Simulation summary

[r²SCAN+rVV10] CoPtBr6 (#12), spins antiparallel between neighbouring (110) planes: mean atomic volume = 28.0 Å³/atom
[Stillinger-Weber (force field)] CdHgZn2Te4 (Pm), +2.4% biaxial strain in the (001) plane: mean atomic volume = 31.8 Å³/atom
[PBEsol] Mo4GaTe4Se4 (#216): mean atomic volume = 22.9 Å³/atom [experiment: volume 23.03 Å³/atom (diffraction)]
[MACE-MPA-0+D3(BJ) (machine-learned potential)] ScGaO3 (Pmn21): mean atomic volume = 11.0 Å³/atom
[PET-OMat-S (machine-learned potential)] HgCd5S2Te4 (#156): mean atomic volume = 32.9 Å³/atom
[SevenNet-0+D3(BJ) (machine-learned potential)] Cu2MnHfS4 (#42): mean atomic volume = 19.4 Å³/atom
[r2SCAN] YPd5Al4 (P4/mmm), -1.5% uniaxial strain along [100]: mean atomic volume = 15.4 Å³/atom
[EAM (force field)] WCu7 (#139): mean atomic volume = 13.1 Å³/atom
[r2SCAN] YAu4Li2 (#139): mean atomic volume = 18.2 Å³/atom
[rev-vdW-DF2] Sn6P3Se4S2 (C2/m): mean atomic volume = 23.9 Å³/atom
[r2SCAN] AgCu4NiSn2 (#25): mean atomic volume = 14.6 Å³/atom
[r2SCAN] TaNiGa (Cmcm), -3% biaxial strain in the (010) plane: mean atomic volume = 13.9 Å³/atom
[PBEsol] ordered Cd0.5Zn0.5Te (#39): mean atomic volume = 30.9 Å³/atom
[r2SCAN] ZrNiGa (#189): mean atomic volume = 15.5 Å³/atom
[MACE-MPA-0 (machine-learned potential)] Pd4In (Imma): mean atomic volume = 16.6 Å³/atom
[PBEsol] MgRuNi2C (#123): mean atomic volume = 11.4 Å³/atom
[PET-OMAD-S (machine-learned potential)] Mo10B4AsP (#97): mean atomic volume = 12.4 Å³/atom
[rVV10] C4H12F2CuN20 (#104): mean atomic volume = 9.1 Å³/atom
[r2SCAN] Al4GaNP4 (#44): mean atomic volume = 18.2 Å³/atom
[SevenNet-l3i5 (machine-learned potential)] Pd2CuAl (#225): mean atomic volume = 14.0 Å³/atom
[PBEsol] ZrAuGa (P63/mmc): mean atomic volume = 17.7 Å³/atom
[r2SCAN] Nb7Ru (#229), uniaxial strain ε = +4.5% along [001]: mean atomic volume = 17.6 Å³/atom
[SG4] Lu2Sc6SbAs7 (Imm2), -1% uniaxial strain along [010]: mean atomic volume = 20.8 Å³/atom
[PBEsol] CoNiV2Sb4 (P-3m1): mean atomic volume = 17.8 Å³/atom
[MACE-MPA-0 (machine-learned potential)] Nb2Ti3Mo4 (#164): mean atomic volume = 16.5 Å³/atom
[PBEsol] ordered Ta1.5Nb0.5Mo (#139): mean atomic volume = 16.7 Å³/atom
[r²SCAN+rVV10] Zr6RuRh (#139), under biaxial strain of -1.2% in the (001) plane: mean atomic volume = 19.7 Å³/atom
[PBEsol] MgHg2S3 (#9), uniaxial strain ε = +2.4% along [010]: mean atomic volume = 24.6 Å³/atom
[MS-PBEl] ZrCd2Sb (I-4m2): mean atomic volume = 21.8 Å³/atom
[PBEsol] SrZrP2O8 (P-3m1): mean atomic volume = 14.0 Å³/atom
[CHGNet 0.3.0 (machine-learned potential)] Ta8Nb3 (#12), at p = 1.5 GPa: mean atomic volume = 18.3 Å³/atom
[SevenNet-0 (machine-learned potential)] calcium difluoride (#194), at p = 12 GPa: mean atomic volume = 10.9 Å³/atom [experiment: CaF2 (Fm-3m) at ambient pressure: volume 13.59 Å³/atom (diffraction)]